NbMoSe2Te2 (space group P3m1)
functional: rev-vdW-DF2
length of lattice vector a: 3.487 Å
lattice parameter c: 13.51 Å

beta-Ta2N
functional: DFT-PBE
length of lattice vector a: 5.317 Å
lattice parameter c: 4.959 Å
experiment: a = 5.285, c = 4.919 Å

La3Pb7 (space group Cmmm)
functional: DFT-PBEsol
length of lattice vector a: 4.729 Å
b: 25.94 Å
lattice parameter c: 4.811 Å
ρ: 10.51 g/cm^3
average nearest-neighbor distance: 3.332 Å
closest atom–atom distance: 3.243 Å

VWN2 (space group P-6m2)
functional: DFT-PBE
length of lattice vector a: 2.829 Å
lattice parameter c: 5.502 Å
ρ: 11.44 g/cm^3
average nearest-neighbor distance: 2.126 Å
closest atom–atom distance: 2.116 Å

NbSiC2 (space group P63mc)
functional: DFT-PBE
length of lattice vector a: 3.223 Å
lattice parameter c: 11.05 Å

Sn3Ge4Si5 (space group P3m1), substitutional Ga on the Sn site (next to 3 Si and 1 Sn), Ga doping level: 11.1%
functional: DFT-PBEsol
length of lattice vector a: 4.044 Å
lattice parameter c: 20.27 Å
avg. dopant–NN distance (4 neighbors): 2.451 Å
atomic volume change ΔΩ/Ω0: -1.373 %

Sb4SeTe5 (space group P2/m), Si substituting for Sb (next to 2 Se and 4 Te), 25% Si
functional: rev-vdW-DF2
length of lattice vector a: 7.188 Å
b: 4.148 Å
lattice parameter c: 10.36 Å
avg. dopant–NN distance (6 neighbors): 2.875 Å
atomic volume change ΔΩ/Ω0: -5.744 %

SrLa2S2Se2 (space group Cc), substitutional P on the S site (site 1 of 2), P doping level: 12.5%
functional: DFT-PBEsol
length of lattice vector a: 8.894 Å
b: 12.53 Å
lattice parameter c: 7.662 Å
avg. dopant–NN distance (9 neighbors): 3.136 Å
atomic volume change ΔΩ/Ω0: 0.260 %

MgZn2O3 (space group P3m1)
functional: DFT-PBE
length of lattice vector a: 3.290 Å
lattice parameter c: 15.72 Å

YSc2N3 (space group P4/mmm)
functional: DFT (LDA)
length of lattice vector a: 3.246 Å
lattice parameter c: 13.70 Å

VTaSe4 (space group P-6m2), -0.8% biaxial strain in the (0001) plane
functional: PBE+D3(BJ)
length of lattice vector a: 3.348 Å
lattice parameter c: 12.14 Å

CuPt-ordered In2PAs
functional: DFT-PBEsol
length of lattice vector a: 4.230 Å
lattice parameter c: 20.75 Å
ρ: 5.199 g/cm^3
average nearest-neighbor distance: 2.570 Å
average distance from P to its 4 nearest neighbors: 2.567 Å

AlH3 (space group Fd-3m)
functional: DFT-PBE
length of lattice vector a: 9.065 Å
ρ: 1.070 g/cm^3
average nearest-neighbor distance: 1.723 Å
average distance from Al to its 6 nearest neighbors: 1.723 Å
experiment: a = 9.004 Å (powder neutron and synchrotron X-ray diffraction); AlH3 (R-3c): density = 1.48 g/cm³

SnPbSeTe (space group P4/nmm)
functional: rev-vdW-DF2
length of lattice vector a: 4.425 Å
lattice parameter c: 12.56 Å

Sr2Cu2SiGe (space group Pmm2)
functional: DFT-PBEsol
length of lattice vector a: 4.102 Å
b: 4.608 Å
lattice parameter c: 7.101 Å

ScInN2 (space group P-3m1), substitutional Sn on the In site (site 2 of 2), 1 out of 9
functional: DFT-PBE
length of lattice vector a: 3.264 Å
lattice parameter c: 15.95 Å
avg. dopant–NN distance (6 neighbors): 2.254 Å
atomic volume change ΔΩ/Ω0: -0.078 %